DFT results

In the lab, Ni3Sn (P63/mmc) shows a band gap of 0 eV (metallic, no gap). With LDA (VWN), we obtain for hexagonal Ni3Sn (space group P63/mmc, No. 194) a theoretical band-gap energy of 0.00 eV.

With DFT (LDA), we obtain for 3R-MoS2 a theoretical band-gap energy of 0.68 eV.

Calculations on rhombohedral Pb5S4Se(11-20) surface (space group R-3m, No. 166) (8.4 Å thick film) with DFT-PBE yield a theoretical band-gap energy of 1.20 eV.

Calculations on monoclinic Cu2CdSnTeS3 (space group Cm, No. 8) with DFT-PBEsol yield a theoretical band-gap energy of 0.00 eV.

In experiments on bulk MgSiN2 (wurtzite-type superstructure, orthorhombic, Pna21), the band gap is 5.6 eV (powder, X-ray absorption and emission spectroscopy). With DFT-PBEsol, we obtain for the (010) surface of orthorhombic MgSiN2 (space group Pna21) (6.5 Å film) a theoretical band-gap energy of 2.67 eV.

Experiment gives bulk In (I4/mmm) a band gap of 0 eV (a metal, no gap). Calculations on tetragonal In(100) surface (space group I4/mmm, No. 139) (15.4 Å thick film) with r2SCAN+D4 yield a theoretical band-gap energy of 0.00 eV.

With DFT-PBEsol, we obtain for an ultrathin sheet of rhombohedral InGaS2 (space group R3m, No. 160) (layer count 3) a theoretical band-gap energy of 1.04 eV.

Calculations on RbAlF4 (space group P4/mbm) with hybrid DFT (HSE06) yield a theoretical band-gap energy of 9.48 eV.